We ran vdW-DF-cx on beta-trisilicon tetranitride (starting from the P63 structure) and found that its ΔE relative to I-43d is -59.79 meV per atom.

We ran PET-OMat-S (machine-learned potential) on hexagonal InScO₃ (No. 194) (remark: without LO-TO splitting) and found that its ω_max(Γ) is 620 cm⁻¹.

When cubic MgPbAl₄O₈ (No. 216) is calculated with MACE-MPA-0 (machine-learned potential), the atomic volume is 11.0 A^3/atom.

We ran MACE-MPA-0 (machine-learned potential) on Fe3PtNi4 (P4/mmm) (remark: without LO-TO splitting) and found that its ω_max(Γ) is 250 cm⁻¹.

When trigonal ordered Ta₀.₂₅Nb₀.₇₅SSe (No. 156) is calculated with PBE+D3(BJ), the atomic volume is 20.0 A^3/atom.

As measured, unstrained Al4ZrC4 (P-3m1) has a = 3.325, c = 21.972 Å (X-ray powder diffraction). We ran DFT (r2SCAN) on Al4ZrC4 (P-3m1) (+2% uniaxial strain along [1-100]) and found that its unit cell dimension a is 3.385 Å, its c is 21.94 Å, its mass density is 3.820 g/cm^3, its mean nearest-neighbour distance is 2.042 Å, its minimum first-shell coordination distance d_min of Al is 1.916 Å and its maximum distance from Al to its first-shell neighbors is 2.221 Å.

We ran PET-OMat-S (machine-learned potential) on monoclinic In₄Al₂P₃Sb₃ (No. 8) (ε_biax = +3% in the (001) plane, all other strains zero) and found that its ΔE vs. the undeformed cell is 18.23 meV per atom and its ⟨σ∥⟩ (tension positive) is 3.130 GPa.

When monoclinic Y₃AlO₆ (No. 8) is calculated with MACE-MPA-0 (machine-learned potential), the minimum optical phonon frequency ω_min at the Γ point (imaginary modes negative) is 63.36 cm⁻¹.

When rhombohedral AuPO₂ (No. 166) is calculated with PET-OMat-S (machine-learned potential), the atomic volume is 13.4 A^3/atom.

We ran Stillinger-Weber (force field) on trigonal HgZn₅S₆ (No. 156) and found that its Hill-averaged shear modulus GH is 22.77 GPa, its VRH Young's modulus is 62.26 GPa, its c11 is 106.1 GPa, its c12 is 59.56 GPa, its c13 is 62.98 GPa and its c33 is 120.4 GPa.

In experiments on unstrained FeNi3 (Cu3Au type, Pm-3m), the saturation moment per atom is 1.2 μB (ordered, approximate). We ran DFT (r2SCAN) on L12 FeNi₃ ([001] axis strained uniaxially by +0.5%) and found that its magnetic moment is 1.32 μ_B/atom.

We ran DFT-LDA on orthorhombic ordered Cd₀.₅Zn₀.₅Sn₂O₅ (No. 38) and found that its computed bandgap is 0.68 eV.